We ran an optimally tuned hybrid with spin-orbit coupling on CuLiTe in F-43m and found that its computed band gap E_g is 2.22 eV.
When O6RuSi2 in P42/mnm is calculated with r2SCAN, the computed band gap E_g is 0.93 eV.
When Ba4CaHg2Si2 in I4/mcm is calculated with HSE06, the computed band gap E_g is 0.00 eV.
We ran HSE06 on Ba2HfTe4 in Pbam and found that its computed band gap E_g is 1.05 eV.
When MoTaTi in Cm is calculated with r2SCAN, the computed band gap E_g is 0.00 eV.
We ran HSE06 on In2PtSe2Te2 in P3m1 and found that its computed band gap E_g is 0.88 eV.
We ran evGW0 on LaWN3 in R3c and found that its computed band gap E_g is 2.09 eV. In the lab, it shows a band gap of 1.2 eV (powder).
We ran G0W0 with spin-orbit coupling on Al9AsO16 in P21 and found that its computed band gap E_g is 7.77 eV.
When apatite-type ClO12P3Sr5 is calculated with HSE06, the computed band gap E_g is 6.93 eV.
We ran PBEsol on B8Hf5Tl2 in P-6m2 and found that its computed band gap E_g is 0.00 eV.
We ran HSE06 on CdIn4S4Se4Zn in Pm and found that its computed band gap E_g is 1.66 eV.
We ran HSE06 on Cs2Te3Ti in Cmcm and found that its computed band gap E_g is 1.16 eV.
When HfW2O6 in Pnma is calculated with r2SCAN, the computed band gap E_g is 0.37 eV.
When Nb2NiO9Sr3 in P-3c1 is calculated with HSE06, the computed band gap E_g is 4.17 eV.
When CrGeTe3 in R-3 is calculated with HSE06, the computed band gap E_g is 0.83 eV. In the lab, it shows a band gap of 0.6 eV (indirect, approximate).
We ran G0W0 with spin-orbit coupling on pyrochlore Ge2Lu2O7 in Fd-3m and found that its computed band gap E_g is 5.84 eV.
We ran HSE06 on In2SiF6 in Fm-3m and found that its computed band gap E_g is 4.69 eV.
When CLiN2Rb in P4/nmm is calculated with HSE06, the computed band gap E_g is 4.45 eV.
We ran HSE06 on Al2CuF15In2 in R-3c and found that its computed band gap E_g is 4.09 eV.
When C3Sc4 in I-43d is calculated with HSE06, the computed band gap E_g is 0.97 eV.
We ran HSE06 on La22GdThO32Cl8 in P4mm and found that its computed band gap E_g is 1.41 eV.
When Ag3BiCl6 in R-3 is calculated with HSE06, the computed band gap E_g is 3.71 eV.
We ran HSE06 on Ca16Sb2Si3Te7 in P1 and found that its computed band gap E_g is 1.60 eV.
We ran HSE06 on α-AlHO2 and found that its computed band gap E_g is 7.74 eV.